{"compound": "Ge5Si7", "space_group": "R3", "method": "MACE-MPA-0 (machine-learned potential)", "elastic constant C44 [GPa]": 41.82}
{"compound": "ordered Mg0.5Zn0.5SnO3", "space_group": "R3, rhombohedral", "method": "MACE-MPA-0 (machine-learned potential)", "elastic constant C44 [GPa]": 43.10, "Poisson's ratio (Hill average)": 0.326, "longitudinal speed of sound in a polycrystal [km/s]": 6.132, "transverse speed of sound in a polycrystal [km/s]": 3.114, "elastic Debye temperature [K]": 456.4}
{"compound": "SnSiC2", "space_group": "P3m1", "method": "PET-OMat-S (machine-learned potential)", "elastic constant C44 [GPa]": 99.79}
{"compound": "AgInTe2 chalcopyrite", "method": "PBEsol", "elastic constant C44 [GPa]": 20.23, "Poisson's ratio (Hill average)": 0.353, "longitudinal speed of sound in a polycrystal [km/s]": 3.259, "transverse speed of sound in a polycrystal [km/s]": 1.551, "elastic Debye temperature [K]": 162.0, "measured": "longitudinal speed of sound = 3.125 km/s (polycrystal, 295 K, ultrasonic pulse-echo), transverse speed of sound = 1.516 km/s (diamond-like, ceramic, ultrasonic resonance interference), Debye temperature = 156 K (calorimetric, low-temperature heat capacity)"}
{"compound": "CoNi3Pd4", "space_group": "R-3m", "method": "EAM (force field)", "elastic constant C44 [GPa]": 47.54, "highest zone-centre vibration of the computed cell [cm⁻¹]": 261.4, "energy of mixing from CoPd and NiPd in the R-3m structure [meV/atom]": 0.408, "Poisson's ratio (Hill average)": 0.355, "longitudinal speed of sound in a polycrystal [km/s]": 4.753, "transverse speed of sound in a polycrystal [km/s]": 2.254}
{"compound": "Fe2CoNi", "space_group": "P4/mmm, tetragonal", "method": "EAM (force field)", "elastic constant C44 [GPa]": 97.09, "Poisson's ratio (Hill average)": 0.351, "longitudinal speed of sound in a polycrystal [km/s]": 4.915, "transverse speed of sound in a polycrystal [km/s]": 2.354, "elastic Debye temperature [K]": 350.5}
{"compound": "ordered InTe0.5Se0.5", "space_group": "R3m, rhombohedral", "method": "PET-OMat-S+D3(BJ) (machine-learned potential)", "elastic constant C44 [GPa]": 9.00, "Poisson's ratio (Hill average)": 0.291}
{"compound": "BaZrO3", "space_group": "I4/mcm, tetragonal", "method": "SevenNet-l3i5+D3(BJ) (machine-learned potential)", "elastic constant C44 [GPa]": 41.01, "Poisson's ratio (Hill average)": 0.301, "longitudinal speed of sound in a polycrystal [km/s]": 6.259, "transverse speed of sound in a polycrystal [km/s]": 3.341, "elastic Debye temperature [K]": 449.3, "measured": "BaZrO3 (Pm-3m): Poisson's ratio = 0.31, Debye temperature = 544 K (from elastic constants, ultrasonic pulse echo)"}
{"compound": "ordered Cd0.5Zn0.5O", "space_group": "P-4m2, tetragonal", "method": "SevenNet-0 (machine-learned potential)", "elastic constant C44 [GPa]": 40.68, "Poisson's ratio (Hill average)": 0.387, "longitudinal speed of sound in a polycrystal [km/s]": 5.001, "transverse speed of sound in a polycrystal [km/s]": 2.150, "elastic Debye temperature [K]": 296.0}
{"compound": "In3PAsSb", "space_group": "P3m1, trigonal", "method": "MACE-MPA-0 (machine-learned potential)", "elastic constant C44 [GPa]": 16.02, "Poisson's ratio (Hill average)": 0.331, "Vickers hardness (empirical estimate) [GPa]": 2.846, "longitudinal speed of sound in a polycrystal [km/s]": 3.799, "transverse speed of sound in a polycrystal [km/s]": 1.911, "elastic Debye temperature [K]": 203.8}
{"compound": "ScSn2SbTe5", "space_group": "P3m1, trigonal", "method": "rVV10", "remark": "doubtful", "elastic constant C44 [GPa]": 28.03, "Poisson's ratio (Hill average)": 0.263}
{"compound": "Mo3CP2", "space_group": "R32, rhombohedral", "method": "PET-MAD-S 1.6 (machine-learned potential)", "elastic constant C44 [GPa]": 185.2}
{"compound": "ordered Al0.125Ga0.875As0.5Sb0.5", "space_group": "P3m1, trigonal", "method": "PET-MAD-S 1.6 (machine-learned potential)", "elastic constant C44 [GPa]": 28.94, "highest zone-centre vibration of the computed cell [cm⁻¹]": 356.0, "energy of mixing from Ga2AsSb and Al2AsSb in the P3m1 structure [meV/atom]": 7.615, "Poisson's ratio (Hill average)": 0.247, "Vickers hardness (empirical estimate) [GPa]": 5.149, "longitudinal speed of sound in a polycrystal [km/s]": 4.413}
{"compound": "ordered Sc0.25In0.25Al0.5N", "space_group": "R-3m, rhombohedral", "method": "PET-MAD-S 1.6+D3(BJ) (machine-learned potential)", "elastic constant C44 [GPa]": 146.0, "Poisson's ratio (Hill average)": 0.222, "longitudinal speed of sound in a polycrystal [km/s]": 8.872, "transverse speed of sound in a polycrystal [km/s]": 5.304, "elastic Debye temperature [K]": 812.3}
{"compound": "Sr2CaF6", "space_group": "P-3m1", "method": "PET-MAD-S 1.6+D3(BJ) (machine-learned potential)", "elastic constant C44 [GPa]": 38.16}
{"compound": "Ba2HfZrO6", "space_group": "P4/mmm", "method": "r2SCAN+D3(BJ)-ATM", "elastic constant C44 [GPa]": 95.58}
{"compound": "CoPt3Pd8Ni4", "space_group": "R3m, rhombohedral", "method": "EAM (force field)", "elastic constant C44 [GPa]": 50.93, "highest zone-centre vibration of the computed cell [cm⁻¹]": 269.8}
{"compound": "TiMoN2", "space_group": "P-3m1, trigonal", "method": "MACE-MPA-0 (machine-learned potential)", "elastic constant C44 [GPa]": 136.7}
{"compound": "ordered Sr0.5Ca0.5Mo0.5W0.5O4", "space_group": "I-4, tetragonal", "method": "SevenNet-l3i5 (machine-learned potential)", "elastic constant C44 [GPa]": 24.13, "highest zone-centre vibration of the computed cell [cm⁻¹]": 852.5, "energy of mixing from SrCaW2O8 and SrCaMo2O8 in the I-4 structure [meV/atom]": 0.005, "Poisson's ratio (Hill average)": 0.317, "longitudinal speed of sound in a polycrystal [km/s]": 4.466, "transverse speed of sound in a polycrystal [km/s]": 2.313}
{"compound": "ordered AgBiSe0.5S1.5", "space_group": "R-3m, rhombohedral", "method": "PET-OMat-S (machine-learned potential)", "elastic constant C44 [GPa]": 9.64, "highest zone-centre vibration of the computed cell [cm⁻¹]": 223.3, "Poisson's ratio (Hill average)": 0.382, "longitudinal speed of sound in a polycrystal [km/s]": 3.252, "transverse speed of sound in a polycrystal [km/s]": 1.422, "elastic Debye temperature [K]": 167.4}
{"compound": "ordered Si0.5Ge0.1Sn0.4", "space_group": "R3m, rhombohedral", "method": "GFN1-xTB (tight binding)", "elastic constant C44 [GPa]": 21.07, "Poisson's ratio (Hill average)": 0.343, "Vickers hardness (empirical estimate) [GPa]": 3.545}
{"compound": "SnSi5C6", "space_group": "P3m1", "method": "PET-MAD-S 1.6 (machine-learned potential)", "elastic constant C44 [GPa]": 125.9}
{"compound": "CaLaSn", "space_group": "P63/mmc, hexagonal", "method": "PET-MAD-S 1.6 (machine-learned potential)", "elastic constant C44 [GPa]": 35.95, "highest zone-centre vibration of the computed cell [cm⁻¹]": 196.4, "Poisson's ratio (Hill average)": 0.240, "longitudinal speed of sound in a polycrystal [km/s]": 3.940, "transverse speed of sound in a polycrystal [km/s]": 2.304, "elastic Debye temperature [K]": 243.0}
{"compound": "Cu2ZrWO6", "space_group": "R-3, rhombohedral", "method": "PET-OMAD-S (machine-learned potential)", "elastic constant C44 [GPa]": 71.70, "Poisson's ratio (Hill average)": 0.346, "longitudinal speed of sound in a polycrystal [km/s]": 6.382, "transverse speed of sound in a polycrystal [km/s]": 3.100, "elastic Debye temperature [K]": 464.9}